Formula & System & Theory & Remark & Highest-frequency Γ mode without LO–TO splitting [cm-1] & expt. \\
\hline
TiO2-B & under 4 GPa & PET-OMat-S (machine-learned potential) & without LO-TO splitting & 845 & TiO2 (C2/m): highest zone-centre phonon = 857 cm⁻¹ (nanostructure, Raman spectroscopy) \\